Computed values

| formula | symmetry | system | method | result | experiment |
|---|---|---|---|---|---|
| HfPtSe₄ | C2/m | ε_biax = +1% in the (100) plane | r²SCAN+rVV10 | unit-cell parameter a 13.46 Å; unit-cell edge length b 3.765 Å; unit cell dimension c 6.267 Å; ρ 7.907 g/cm3; average distance from each atom to its closest neighbor 2.572 Å; shortest Se nearest-neighbour distance 2.549 Å | - |
| HfV₅CN₅ | P3m1 | ε_biax = -2.4% in the (0001) plane | r2SCAN | unit-cell parameter a 2.779 Å; unit cell dimension c 16.15 Å; ρ 7.917 g/cm3; average distance from each atom to its closest neighbor 2.068 Å; shortest V nearest-neighbour distance 2.032 Å; maximum distance from V to its first-shell neighbors 2.087 Å | - |
| Si₂CGe | Cm | uniaxial strain ∥ [100]: -1.2% | PBEsol | unit-cell parameter a 18.23 Å; unit-cell edge length b 3.444 Å; unit cell dimension c 6.019 Å; ρ 3.917 g/cm3; average distance from each atom to its closest neighbor 2.013 Å; shortest Ge nearest-neighbour distance 2.264 Å | - |
| Heusler Ni₂ZnGe | - | - | PBEsol | unit-cell parameter a 5.728 Å; ρ 9.028 g/cm3; average distance from each atom to its closest neighbor 2.480 Å | - |
| Mn₂Fe₃ | Fmmm | ε_biax = -1.2% in the (001) plane | PBEsol | unit-cell parameter a 2.726 Å; unit-cell edge length b 3.854 Å; unit cell dimension c 20.02 Å; ρ 8.761 g/cm3; average distance from each atom to its closest neighbor 2.360 Å; shortest Fe nearest-neighbour distance 2.360 Å | - |
| Co₂AgPd | P2/m | non-spin-polarized | PBEsol | unit-cell parameter a 4.512 Å; unit-cell edge length b 2.635 Å; unit cell dimension c 4.600 Å; ρ 10.73 g/cm3; average distance from each atom to its closest neighbor 2.612 Å | - |
| In₂SbBi | P4mm | P = 6 GPa | PBE+D3(BJ) | unit-cell parameter a 4.797 Å; unit cell dimension c 4.431 Å; ρ 9.127 g/cm3; average distance from each atom to its closest neighbor 3.026 Å | - |
| L10 CoPt | P4/mmm | spins ferromagnetic | PBE | unit-cell parameter a 2.691 Å; unit cell dimension c 3.726 Å; ρ 15.63 g/cm3; average distance from each atom to its closest neighbor 2.663 Å | CoPt (P4/mmm): a = 2.691, c = 3.684 Å (diffraction); CoPt (phase not stated): density 15.7 g/cm³ (X-ray density) |
| HfNbTi2O8 | Pmmm | -2% biaxial strain in the (100) plane | PBE | unit-cell parameter a 3.124 Å; unit-cell edge length b 6.545 Å; unit cell dimension c 6.642 Å; ρ 6.055 g/cm3; average distance from each atom to its closest neighbor 1.994 Å; shortest Hf nearest-neighbour distance 2.043 Å | - |
| MgCd2ZnS4 | P3m1 | -1% uniaxial strain along [1-100] | r2SCAN | unit-cell parameter a 4.003 Å; unit cell dimension c 13.25 Å; ρ 3.970 g/cm3; average distance from each atom to its closest neighbor 2.437 Å; shortest Zn nearest-neighbour distance 2.332 Å; maximum distance from Zn to its first-shell neighbors 2.425 Å | - |
| Mn₂Fe₂Co₁₀NiPd | I4/mmm | ε_biax = +2% in the (001) plane | PBEsol | unit-cell parameter a 5.085 Å; unit cell dimension c 13.57 Å; ρ 9.239 g/cm3; average distance from each atom to its closest neighbor 2.452 Å; shortest Mn nearest-neighbour distance 2.434 Å; maximum distance from Mn to its first-shell neighbors 2.543 Å | - |
| W4MoN5 | P-6m2 | - | PBEsol | unit-cell parameter a 2.845 Å; unit cell dimension c 14.36 Å; ρ 14.86 g/cm3; average distance from each atom to its closest neighbor 2.171 Å; shortest N nearest-neighbour distance 2.146 Å; maximum distance from N to its first-shell neighbors 2.209 Å | - |